First-principles data

We ran PBE+D3(BJ) on monoclinic MgAlSe₂I (P2/m) and found that its mean electron effective mass is 0.17 m_e.
When monoclinic GeSi₂N₄ (Pm) is calculated with LDA (remark: doubtful), the mean electron effective mass is 0.58 m_e.
We ran PBE on MgCdZn2Te4 (Cm) (+2.25% biaxial strain in the (001) plane, other dimensions held) and found that its mean electron effective mass is 0.08 m_e.
Measurements on unstrained InGaZnO4 (R-3m) find an electron mass of 0.2 m_e (Seebeck coefficient against carrier density). When rhombohedral indium gallium zinc oxide (R3m) (-0.8% biaxial strain in the (0001) plane) is calculated with RPBE, the mean electron effective mass is 0.20 m_e.